How well do first-principles methods describe Li2CuO2 (Immm)?

Net moment
- calculated, PBE+D3(BJ): 0.2 μB/atom
- calculated, rSCAN: 0.2 μB/atom
- calculated, HSE06+D3: 0 μB/atom
- calculated, r2SCAN+U: 0 μB/atom
- calculated, r2SCAN+U+rVV10: 0 μB/atom
- calculated, r²SCAN: 0 μB/atom
- calculated, PBEsol+U: 0.2 μB/atom
- calculated, PBE+D3: 0 μB/atom
- calculated, LDA: 0.179 μB/atom
- calculated, PBE: 0 μB/atom
- calculated, WC: 0 μB/atom
- calculated, HSEsol: 0.2 μB/atom
- calculated, PBEsol: 0.195 μB/atom
- calculated, HSE06: 0 μB/atom
- measured: 0.198 μB (saturation moment per atom, single crystal, in a saturating field, 1.45 K, pulsed-field magnetization to 60 T)

Volume
- calculated, HSE06+D3: 9.24 Å³/atom
- calculated, r2SCAN+U: 9.71 Å³/atom
- calculated, r2SCAN+rVV10: 9.59 Å³/atom
- calculated, CHGNet 0.3.0 (machine-learned potential): 10.12 Å³/atom
- calculated, PBE+D3: 9.61 Å³/atom
- calculated, SevenNet-l3i5 (machine-learned potential): 10.14 Å³/atom
- calculated, r²SCAN: 9.69 Å³/atom
- calculated, HSE06: 9.72 Å³/atom
- calculated, PBE: 10.08 Å³/atom
- calculated, SevenNet-0 (machine-learned potential): 10.12 Å³/atom
- calculated, PET-OMat-S (machine-learned potential): 10.04 Å³/atom
- calculated, r2SCAN+U+rVV10: 9.61 Å³/atom
- calculated, PBEsol: 9.734 Å³/atom
- calculated, LDA: 9.287 Å³/atom
- measured: 9.80 Å³/atom (diffraction)

Formation energy
- calculated, r²SCAN: -1.555 eV/atom
- calculated, HSE06: -1.494 eV/atom
- calculated, r2SCAN+rVV10: -1.579 eV/atom
- calculated, SevenNet-l3i5 (machine-learned potential): -1.379 eV/atom
- calculated, HSE06+D3: -1.55 eV/atom
- calculated, r2SCAN+U: -1.61 eV/atom
- calculated, PBEsol: -1.414 eV/atom
- calculated, MACE-MPA-0 (machine-learned potential): -1.485 eV/atom
- calculated, PBE: -1.387 eV/atom
- calculated, PBE+D3: -1.437 eV/atom
- calculated, r2SCAN+U+rVV10: -1.597 eV/atom
- measured: -778.2 kJ/mol, or -1.613 eV/atom (formation enthalpy, powder, 298 K, oxide melt drop solution calorimetry)
- measured: -780.6 kJ/mol, or -1.618 eV/atom (formation enthalpy, powder, 298 K, HCl solution calorimetry at room temperature)